{"formula": "Pb2HfZrO6", "sg": "P1", "xc": "SevenNet-0 (machine-learned potential)", "Debye temperature from elastic constants [K]": 333.5}
{"formula": "BaPdS2O6", "sg": "C2/c", "xc": "MACE-MPA-0 (machine-learned potential)", "remark": "without LO-TO splitting", "maximum zone-center phonon frequency (no LO-TO splitting) [1/cm]": 941}
{"formula": "Cs2BaCaZnSe4", "sg": "Cm", "xc": "BEEF-vdW", "volume [A^3/atom]": 38.2}
{"formula": "Pt4Rh6LiAu", "sg": "I4/mmm", "xc": "HSE12s", "calculated VBM–CBM gap [eV]": 0.00}
{"formula": "TiIrCo4", "sg": "F-43m", "xc": "PBEsol+DMFT", "largest long-lived d-shell local moment in the paramagnetic state [Bohr magnetons]": 0.656, "highest instantaneous on-site magnetic moment of the d electrons [Bohr magnetons]": 1.603, "m*/m_band": 1.877}
{"formula": "MgCdGe2As4", "sg": "I-4", "case": "+2% uniaxial strain along [100]", "xc": "PBE0", "calculated VBM–CBM gap [eV]": 1.58}
{"formula": "HgZn3SeTe3", "sg": "P3m1", "xc": "PBEsol", "remark": "without LO-TO splitting", "maximum zone-center phonon frequency (no LO-TO splitting) [1/cm]": 216}
{"formula": "AlP", "sg": "P42/mnm", "experiment": "AlP (zincblende, F-43m): static permittivity = 9.8 (298 K)", "xc": "r²SCAN+D3(BJ)-ATM", "total (electronic + ionic) dielectric constant": 9.3}
{"formula": "GaAl2N3", "sg": "P-3m1", "case": "+2.4% shear, axes [0001] and [1-100]", "experiment": "GaAl2N3 (alloy, P63mc): band gap = 4.87 eV (film, optical transmittance and reflectance)", "xc": "DD-r²SCANH", "calculated minimum vertical band gap [eV]": 5.959}
{"formula": "FePtAl2", "sg": "P4/mmm", "xc": "PBEsol", "wavenumber of the lowest-lying optical phonon at the Brillouin zone centre (negative if imaginary) [1/cm]": 136.0}
{"formula": "CaYSe2", "sg": "P4/mmm", "xc": "M06-SX", "calculated VBM–CBM gap [eV]": 0.00}
{"formula": "KSbTe2", "sg": "R-3m", "xc": "PET-OMat-S (machine-learned potential)", "elastic modulus C44 [GPa]": 16.49, "Poisson's ratio (Voigt–Reuss–Hill average)": 0.259, "polycrystalline P-wave velocity [km/s]": 3.114, "polycrystalline shear wave velocity [km/s]": 1.776, "Debye temperature from elastic constants [K]": 176.9}
{"formula": "ZnSiPAs", "sg": "I212121", "xc": "PET-OMat-S+D3(BJ) (machine-learned potential)", "formation enthalpy [eV atom⁻¹]": -0.22}
{"formula": "PtRhCu10", "sg": "C2/m", "xc": "SevenNet-l3i5 (machine-learned potential)", "polycrystalline shear wave velocity [km/s]": 2.081, "Debye temperature from elastic constants [K]": 301.7}
{"formula": "Sc2SnN3", "sg": "Immm", "xc": "BEEF-vdW", "average DOS within approximately ±0.2 eV of the Fermi level [states/eV per atom]": 0.220}
{"formula": "SrNiAgGa", "sg": "R3m", "xc": "r2SCAN", "density ρ [g/cm^3]": 6.195, "⟨dNN⟩ [Å]": 2.681, "lattice parameter along the a axis [Å]": 4.326, "unit-cell parameter c [Å]": 16.07, "avg. NN distance at the Ag site (6 neighbors) [Å]": 2.637}
{"formula": "Al2AsPSe8", "sg": "C2", "xc": "rVV10", "remark": "without LO-TO splitting", "maximum zone-center phonon frequency (no LO-TO splitting) [1/cm]": 393}
{"formula": "NaTlCaS2", "sg": "C2/m", "xc": "r2SCAN", "effective mass of electrons [m0]": 0.51}
{"formula": "LaPbSbO6", "sg": "P312", "xc": "PBEsol", "remark": "doubtful", "harmonic average of the effective mass of holes over crystal directions [m0]": 2.192}
{"formula": "AuSn", "sg": "I4/mmm", "experiment": "AuSn (P63/mmc): volume = 22.35 Å³/atom (diffraction)", "xc": "optB88-vdW", "volume [A^3/atom]": 24.8}
{"formula": "Cu2TlBSe4", "sg": "I-4", "xc": "HSE06", "volume [A^3/atom]": 21.2}
{"formula": "Sc2PbSnO6", "sg": "R3", "case": "ε_biax = +2% in the (0001) plane", "xc": "SevenNet-l3i5 (machine-learned potential)", "volume [A^3/atom]": 13.7}
{"formula": "Sn5GeSi3C3", "sg": "Cm", "xc": "CHGNet 0.3.0 (machine-learned potential)", "remark": "without LO-TO splitting", "maximum zone-center phonon frequency (no LO-TO splitting) [1/cm]": 549}
{"formula": "rock-salt GaN", "sg": "Fm-3m", "case": "-1% biaxial strain in the (111) plane", "xc": "HSE06", "wavenumber of the lowest-lying optical phonon at the Brillouin zone centre (negative if imaginary) [1/cm]": 278.2}
{"formula": "CdIn2PbO6", "sg": "R3", "xc": "PBEsol", "isotropic shear modulus μ (Hill approximation) [GPa]": 50.99, "E_VRH [GPa]": 137.0, "elastic modulus C11 [GPa]": 247.0, "elastic modulus C12 [GPa]": 139.0, "elastic modulus C13 [GPa]": 99.56}
{"formula": "Be2ZnCdSe4", "sg": "Pm", "xc": "HSE06", "remark": "doubtful: it includes the strain energy of another functional's geometry", "excess enthalpy over a mechanical mixture of Pmn21 BeZnSe2 and Pmn21 BeCdSe2 [meV atom⁻¹]": 6.095}
{"formula": "Al3BN2P2", "sg": "P-4m2", "case": "ε_biax = +0.8% in the (001) plane", "xc": "HSE06", "calculated VBM–CBM gap [eV]": 1.23}
{"formula": "RbCdInCl6", "sg": "P312", "xc": "PBEsol", "wavenumber of the lowest-lying optical phonon at the Brillouin zone centre (negative if imaginary) [1/cm]": 46.10, "average ε∞": 2.831, "long-wavelength index of refraction (isotropic average)": 1.683, "extraordinary minus ordinary refractive index": -0.125}
{"formula": "ZnMg3S3Se", "sg": "R3m", "case": "ε_biax = +1% in the (11-20) plane", "xc": "PBEsol", "remark": "without LO-TO splitting", "maximum zone-center phonon frequency (no LO-TO splitting) [1/cm]": 384}
{"formula": "CsRbNa2ZrTiO6", "sg": "Amm2", "xc": "MACE-MPA-0 (machine-learned potential)", "volume [A^3/atom]": 17.2}
{"formula": "VRh2Ga", "sg": "P4/mmm", "xc": "AM05", "volume [A^3/atom]": 13.3}
{"formula": "SrLaIr", "sg": "Cmcm", "case": "lattice fixed to that of SrLaCo", "xc": "PBEsol", "wavenumber of the lowest-lying optical phonon at the Brillouin zone centre (negative if imaginary) [1/cm]": 36.94}